Simulation summary

| Formula | Space group | observed | Method | Volume [Å3/atom] |
|---|---|---|---|---|
| CrP | P-6m2, No. 187 | CrP (Pnma): volume = 12.47 Å³/atom (diffraction) | DFT-r2SCAN | 12.1 |
| LaCuO2 | P63/mmc, No. 194 | LaCuO2 (R-3m): volume = 18.10 Å³/atom (diffraction) | DFT-r2SCAN | 18.1 |
| Sc2CO | R-3m, No. 166 | - | DFT-r2SCAN | 12.0 |
| L11 CoPt | - | CoPt (P4/mmm): volume = 13.34 Å³/atom (diffraction) | DFT-r2SCAN | 13.4 |
| Li4La5Se7 | P-3m1, No. 164 | - | r2SCAN+rVV10 | 24.4 |
| RbAl3GeSb2 | C2/c, No. 15 | - | DFT-HSE06 | 28.6 |
| CsCuHfSe3 | Cmcm | - | HSEsol | 25.8 |
| Sc4MgB6 | Cmmm, No. 65 | - | DFT-r2SCAN | 12.3 |
| KAlSn5 | P3121, No. 152 | - | r2SCAN+rVV10 | 32.4 |
| Ir2SiSb2Te | P21, No. 4 | - | HSEsol | 20.2 |
| TiGe | Pnma, No. 62 | - | DFT-r2SCAN | 16.0 |
| LiCuSb2Te4 | R3m, No. 160 | - | DFT-r2SCAN | 28.8 |
| Zr2GeN4 | Fd-3m | - | DFT-r2SCAN | 12.5 |
| Sc2Hf5N8 | I4/mmm, No. 139 | - | DFT-r2SCAN | 12.1 |
| HfVO3 | R-3, No. 148 | - | r2SCAN+U | 11.8 |
| SrAgSF | P4/nmm, No. 129 | - | DFT-r2SCAN | 18.8 |